* TiNb [Cmmm], neutral niobium vacancy, 32-atom cell: DFT (r2SCAN) density of states within about 0.4 eV of the Fermi level 1.502 states/eV per atom
* orthorhombic silver sulphate: DFT-PBEsol formation energy -0.9 eV per atom [measured: formation enthalpy = -716 kJ/mol (298.15 K, evaluated thermochemical table)]
* rock salt sodium chloride(110) slab, 9.9 Å film: DFT-PBEsol surface energy 0.4 J/m² [measured: NaCl (Fm-3m): surface energy = 0.3 J/m² (in air, splitting)]
* MnN₂O₆ [Pa3̄], silver on the manganese site, 1 in 4: DFT-PBEsol (remark: doubtful) substitution energy 2.3 eV
* InLiO [P4/mmm], (110) surface, 8.3 Å film: DFT-PBE density of states within about 0.2 eV of the Fermi level 0.151 states/eV per atom
* TaNiSi2 [Pmn21], (100) surface, 6.1 Å film: rev-vdW-DF2 (remark: doubtful: it includes the strain energy of another functional's geometry) surface energy 1.5 J/m²
* SnSi3O8 [P2]: DFT-PBEsol static dielectric constant 13
* Cd₂HfSiO₆ [Cm]: DFT-PBE mean electron effective mass 0.31 electron masses